Computed values

* TiPtCu2 (I4/mmm): PBEsol lowest optical phonon at the zone centre (negative if imaginary) 144.8 cm⁻¹, resistivity from phonons at 300 K (in the basal plane) 32.56 μΩ cm, resistivity from phonons at 300 K (along c) 78.31 μΩ cm, electron-phonon coupling constant λ 0.704, electrons' mean free path at 300 K 4.617 nm
* Mn2N (#194), +1.2% biaxial strain parallel to (0001): HSE12s density of states within about 0.2 eV of the Fermi level 0.312 states/eV per atom, energy relative to the unstrained cell 3.824 meV/atom, mean in-plane stress, positive in tension 6.102 GPa
* wurtzite SiGe (P63mc): r2SCAN density 3.929 g/cm³, mean distance to the nearest neighbour 2.396 Å, lattice constant a 3.903 Å, lattice constant c 6.452 Å, shortest distance from Si to another atom 2.396 Å
* Ga3Cu2 (#164), under uniaxial strain of +2.25% in the [0001] direction: HSE06 (remark: without LO-TO splitting) highest zone-center phonon frequency 201 cm⁻¹
* ZrHfSbP (#160): MS-B86bl volume 20.7 Å³ per atom
* Cr6N (P-31m): PET-MAD-S 1.6 (machine-learned potential) volume 10.7 Å³ per atom
* BiBa2SbO6 (#148), -1% biaxial strain parallel to (0001): PBEsol+D3(BJ) volume 15.4 Å³ per atom [observed: unstrained BiBa2SbO6 (R-3): volume = 15.66 Å³/atom (diffraction)]
* NbHfSi2C4 (#156), biaxially strained by -2.25% in the (0001) plane, cell otherwise fixed: r2SCAN (remark: without LO-TO splitting) highest zone-center phonon frequency 855 cm⁻¹